Crystal & Space group & System & Method & Remark & Result & experimental value \\
\hline
AuCd & P-6m2, No. 187 & - & TPSS & - & density of states within about 0.2 eV of the Fermi level 0.315 states/eV per atom & - \\
Cd2HgS2Te & P3m1, No. 156 & - & Stillinger-Weber (force field) & - & shear modulus (Hill average) 26.07 GPa; Young's modulus (Hill average) 67.20 GPa; elastic constant C11 85.53 GPa; elastic constant C12 32.86 GPa; elastic constant C13 35.47 GPa; elastic constant C33 101.0 GPa & - \\
InGa2P3 & P3m1, No. 156 & biaxially strained by -1.2% in the (11-20) plane & GFN1-xTB (tight binding) & - & lowest optical phonon at the zone centre (negative if imaginary) 48.50 cm⁻¹ & - \\
ordered Cd0.2Zn0.8S0.2Se0.8 & Imm2, No. 44 & - & PBEsol & - & energy of formation -0.62 eV/atom & - \\
In2GaP2Sb & P3m1, No. 156 & [0001], [11-20] shear strain component = +4.5% & PBE+D3(BJ) & - & computed band gap 0.00 eV & - \\
B1 NbC & - & biaxially strained by +1.6% in the (001) plane & PBE & - & volume 11.6 Å³/atom & unstrained NbC (Fm-3m): volume 11.16 Å³/atom (diffraction) \\
Pb4SnSe5 & I4/mmm & -1.6% uniaxial strain along [001] & PBE & - & volume 29.2 Å³/atom & - \\
MoFePt2 & Pmmm, No. 47 & - & EAM (force field) & - & shear modulus (Hill average) 58.75 GPa; Young's modulus (Hill average) 161.7 GPa; Poisson's ratio (Hill average) 0.376; longitudinal speed of sound in a polycrystal 4.337 km/s; transverse speed of sound in a polycrystal 1.930 km/s; elastic Debye temperature 267.4 K & - \\
CdI2 & - & 2D sheet & PBEsol & - & lattice constant a 4.220 Å; mean distance to the nearest neighbour 2.975 Å; height between the outermost atoms 3.416 Å & - \\
MgSiO3 & C2/m, No. 12 & uniaxially strained by +2.25% along [010], zero transverse strain & PBEsol & - & computed smallest direct gap 4.314 eV & unstrained MgSiO3 (enstatite, Pbca): band gap 8.8 eV (300 K, normal-incidence specular reflectance) \\
ilmenite-type CaSnO3 & - & -0.5% [0001] uniaxial strain & PET-OMAD-S (machine-learned potential) & - & volume 13.3 Å³/atom & unstrained CaSnO3 (R-3): volume 13.29 Å³/atom (diffraction) \\
Ta3NbO10 & Pm & - & LDA+U & - & mean electron mass 0.67 m_e & - \\
Na2ZnNbO4 & P-6m2, No. 187 & - & SevenNet-l3i5 (machine-learned potential) & - & elastic constant C44 24.16 GPa; Poisson's ratio (Hill average) 0.386 & - \\
CrN & P-6m2 & - & PBEsol & - & lowest optical phonon at the zone centre (negative if imaginary) 597.2 cm⁻¹ & - \\
high quartz (SiO2) & - & +3% [1-100] uniaxial strain & non-SCC DFTB (tight binding) & - & energy relative to the unstrained cell 4.572 meV/atom; uniaxial stress, positive in tension 3.862 GPa & - \\
Ba2FeNbO6 & P4/mmm, No. 123 & biaxially strained by +1.6% in the (110) plane & LAK & - & density of states within about 0.2 eV of the Fermi level 0.100 states/eV per atom; spin polarisation near the Fermi level -42.38 %; largest spin moment on one atom 4.089 μB & - \\
FeSi-type MnSi & - & biaxially strained by +0.5% in the (001) plane & PBEsol & - & density of states within about 0.2 eV of the Fermi level 0.662 states/eV per atom; spin polarisation near the Fermi level -47.82 %; largest spin moment on one atom 1.028 μB & unstrained MnSi (cubic B20, P213): ordered moment 0.4 μB (for Mn, helimagnetic ordered state) \\
Ga2AlAs3 & P63mc, No. 186 & - & PBE+D3(BJ) & - & mean electron mass 0.05 m_e & - \\
cubic ZnSe & - & - & SevenNet-l3i5 (machine-learned potential) & - & volume 23.6 Å³/atom & volume 22.55 Å³/atom (diffraction) \\
InGaAl4P6 & C222, No. 21 & -0.75% [010] uniaxial strain & GLLB-SC & - & computed smallest direct gap 2.784 eV & - \\
BaPbHfZrO6 & I-4 & - & PBEsol & - & volume 14.2 Å³/atom & - \\
ordered Zr0.5Ti0.5GeSi & P2, No. 3 & biaxially strained by -0.5% in the (001) plane & MACE-MPA-0 (machine-learned potential) & - & energy relative to the unstrained cell 0.631 meV/atom; mean in-plane stress, positive in tension -1.267 GPa & - \\
In & I4/mmm, No. 139 & biaxially strained by +1.2% in the (001) plane & PBE+D3(BJ) & doubtful & energy relative to the unstrained cell 1.018 meV/atom & - \\
InBi & R-3m & - & r²SCAN & doubtful: it includes the strain energy of another functional's geometry & energy relative to the P4/nmm structure 137.5 meV/atom & - \\
ordered Sn0.125Ge0.875S0.25Se0.75 & Pm, No. 6 & biaxially strained by +1.6% in the (001) plane & GLLB-SC & - & hole mass (harmonic mean over directions) 0.647 m_e & - \\
ordered Sn0.5Ge0.5S2 & P-3m1, No. 164 & at the lattice parameters of SnGeSe4 & r²SCAN+rVV10 & - & computed band gap 0.82 eV & - \\
Zr2Ti2Ge3Si5 & C2 & - & PET-OMat-S (machine-learned potential) & - & bulk modulus 118 GPa & - \\
RuIr & P4/mmm, No. 123 & - & PBEsol & - & lowest optical phonon at the zone centre (negative if imaginary) 155.9 cm⁻¹ & - \\
LiNbSe3 & R-3c, No. 167 & pressure: 2 GPa & r²SCAN & - & change in volume -2.851 % & - \\
W2MoS3Se3 & Cm, No. 8 & biaxially strained by +0.8% in the (001) plane & optB88-vdW & - & computed band gap 1.01 eV & - \\
ordered InTe0.5Se0.5 & - & 2D sheet, in-plane strain: +1.5%, biaxial & SevenNet-0 (machine-learned potential) & - & energy relative to the unstrained cell 2.796 meV/atom; mean in-plane stress, positive in tension 0.745 N/m & - \\
ilmenite-type GeMnO3 & R-3 & - & LDA & not the ground state & volume 10.2 Å³/atom & GeMnO3 (Pbca): volume 12.20 Å³/atom (diffraction) \\